| compound | symmetry | system | theory | remark | result | expt. |
|---|---|---|---|---|---|---|
| wurtzite LiF | P6$_{3}$mc, No. 186 | +2% equibiaxial strain in (11$\bar{2}$0), other strain components zero | PBEsol | - | average nearest-neighbour interatomic distance 1.887 Å; shortest Li–neighbor distance in the first coordination shell 1.887 Å; first-shell Li bond distance (max.) 1.898 Å | - |
| Fe2 Ni5 | C2/m, No. 12 | +3% isotropic strain within the (001) plane | revPBE | - | theoretical energy gap 0.0 eV | - |
| Mo1 S1 Se1 | - | free-standing 2D crystal, biaxial in-plane strain ε = -1.5% | PET-OMat-S (machine-learned potential) | - | strain energy per atom 6.027 meV per atom; average in-plane stress (tensile positive) -2.135 N/m | - |
| Hf1 O4 Si1 | Fmmm, No. 69 | -2.4% axial strain in the [010] direction | PBEsol | - | theoretical energy gap 4.4 eV | unstrained Hf1 O4 Si1 (amorphous): band gap = 6.0 eV |
| Hf1 O6 Pb2 Zr1 | P4mm, No. 99 | - | PBEsol | - | electron effective mass m* 0.32 m₀ | - |
| In1 Te1 | Pnnm, No. 58 | - | MACE-MPA-0 (machine-learned potential) | doubtful: it relaxed to a cell whose proportions differ from the given one's by over 8% | average volume per atom 34 Å³ per atom | In1 Te1 (Fm-3m): volume = 29.22 Å³/atom (diffraction) |
| Mo1 S2 Se2 Ta1 | P3m1, No. 156 | - | LDA | - | density of states at the Fermi level 0.502 states/eV per atom | - |
| Al2 As2 Na1 | R$\bar{3}$m, No. 166 | - | r2SCAN+rVV10 | - | density of electronic states g(E) within roughly 0.2 eV on either side of the Fermi level 0.174 states/eV per atom | - |
| C2 Mo1 Si1 | P3m1, No. 156 | 38% unlike-species pairs, P3m1 ordering | PBE | - | density of electronic states g(E) within roughly 0.4 eV on either side of the Fermi level 0.438 states/eV per atom; energy relative to the P3m1 ordering with 25% unlike pairs 63.00 meV per atom | - |
| Co2 Ni1 Si6 | P$\bar{3}$m1, No. 164 | at 5 GPa | LDA | - | density of electronic states g(E) within roughly 0.2 eV on either side of the Fermi level 0.231 states/eV per atom | - |
| In3Ga3As5Sb | Pm | +0.75% shear strain between [001] and [010] | PBE | - | average nearest-neighbour interatomic distance 2.569 Å; shortest Ga–neighbor distance in the first coordination shell 2.502 Å; first-shell Ga bond distance (max.) 2.641 Å | - |
| Al2 Ga1 P3 | P3m1, No. 156 | - | PBE0@PBE | - | theoretical minimum direct energy gap 3.536 eV | - |
| Ta2AuAg | Pmmm | - | MACE-MPA-0 (machine-learned potential) | - | softest optical mode frequency at q = 0 (negative if unstable) 70.79 1/cm | - |
| wurtzite-derived MgGeN$_{2}$ | - | +2% isotropic strain within the (001) plane | PET-OMat-S (machine-learned potential) | - | strain energy per atom 9.120 meV per atom; mean in-plane normal stress in the tension-positive convention 5.855 GPa | - |
| As2 Bi1 Cl2 V1 | Pm, No. 6 | - | PBE+D3(BJ) | - | density of electronic states g(E) within roughly 0.2 eV on either side of the Fermi level 0.523 states/eV per atom; spin polarisation of the electronic states near the Fermi level 22.91 %; highest spin magnetic moment among all atomic sites 1.669 μB | - |
| Ni1 Pd1 | R$\bar{3}$m, No. 166 | initial space group R$\bar{3}$m | MEAM (force field) | - | average volume per atom 13 Å³ per atom | - |